When GaAlInYO6 in R3 is calculated with MACE-MPA-0 (machine-learned potential), the volume is 11.1 Å³ per atom.

We ran PET-OMAD-S (machine-learned potential) on SnGe2Si5 in Cm and found that its volume is 22.2 Å³ per atom.

When WSiC2 in R3m is calculated with PET-MAD-S 1.6 (machine-learned potential), the volume is 11.4 Å³ per atom.

When VSn2 in Fddd is calculated with PET-OMat-S (machine-learned potential), the volume is 20.5 Å³ per atom. In the lab, VSn2 (Fddd) shows a volume of 20.24 Å³/atom (diffraction).

When V2LuEuSe8 in I-4m2 is calculated with DFT (PBEsol), the volume is 27.0 Å³ per atom.

When Pb2TeS in P4/mmm is calculated with MACE-MPA-0 (machine-learned potential), the volume is 31.8 Å³ per atom.

We ran DFT (r2SCAN) on Zr2LaNaO6 in Cmmm and found that its volume is 13.6 Å³ per atom.

When AlNbN2 in R-3m is calculated with DFT (r2SCAN), the volume is 9.5 Å³ per atom.

When Al3Ag2 in P-3m1 is calculated with DFT (PBEsol), the volume is 17.5 Å³ per atom.

We ran DFT (PBE) on CuGaInO4 in R3m and found that its volume is 12.1 Å³ per atom.

We ran DFT (PBEsol) on KSbO2 in C2/c and found that its volume is 18.4 Å³ per atom.

We ran DFT (r2SCAN) on TiHfW2O8 in Cmm2 and found that its volume is 11.4 Å³ per atom.

When CdHg2Te3 in Imm2 is calculated with revPBE+D3(BJ), the volume is 34.7 Å³ per atom.

We ran MACE-MPA-0+D3(BJ) (machine-learned potential) on Hf2SnBaO6 in Pmm2 and found that its volume is 14.6 Å³ per atom.

When Al4CuPt in I422 is calculated with EAM (force field), the volume is 16.2 Å³ per atom.

We ran rigid-ion Morse (force field) on stishovite (SiO2) and found that its volume is 8.4 Å³ per atom. Experimentally, it has a volume of 7.79 Å³/atom (diffraction).

When 2H beta-GaSe is calculated with r2SCAN+D3(BJ), the volume is 24.5 Å³ per atom. Experiment gives it a volume of 24.24 Å³/atom (diffraction).

When Al2RhRu in P4/mmm is calculated with PET-OMat-S (machine-learned potential), the volume is 13.5 Å³ per atom.

When CaSO4 in F-43m is calculated with DFT (PBEsol), the volume is 25.4 Å³ per atom. When CaSO4 (Cmcm) is measured, the volume is 12.73 Å³/atom (diffraction).

When Na2SeO4 in Fddd is calculated with DFT (PBEsol), the volume is 14.0 Å³ per atom. In the lab, it shows a volume of 13.94 Å³/atom (diffraction).

When VFeSi2 in P2_1 is calculated with PET-OMat-S (machine-learned potential), the volume is 12.2 Å³ per atom.

When InGaAl2O6 in R3 is calculated with MACE-MPA-0 (machine-learned potential), the volume is 10.1 Å³ per atom.

When Ir3RuSi8 in Cmmm is calculated with DFT (PBEsol), the volume is 15.2 Å³ per atom.

We ran MACE-MPA-0+D3(BJ) (machine-learned potential) on TiZrHf2N4Br4 in Fmm2 and found that its volume is 20.2 Å³ per atom.

We ran DFT (PBEsol) on Ni3Ru in Pmmn and found that its volume is 11.1 Å³ per atom.

We ran DFT (PBEsol) on Al4PAs3 in Pm and found that its volume is 22.2 Å³ per atom.

When ZrTiO4 in Pmc21 is calculated with DFT (PBEsol), the volume is 18.4 Å³ per atom.

We ran BLYP on Ni2PdPtSiGe3 in Pm and found that its volume is 16.1 Å³ per atom.

When TiZrSr2O6 in P4/mmm is calculated with MACE-MPA-0 (machine-learned potential), the volume is 13.5 Å³ per atom.

When B2 MgLi in Pm-3m is calculated with DFT (r2SCAN), the volume is 20.2 Å³ per atom.

We ran SevenNet-l3i5 (machine-learned potential) on ZnGaInO4 in R3m and found that its volume is 12.2 Å³ per atom.

We ran MACE-MPA-0+D3(BJ) (machine-learned potential) on GaAl3O6 in Pm and found that its volume is 9.4 Å³ per atom.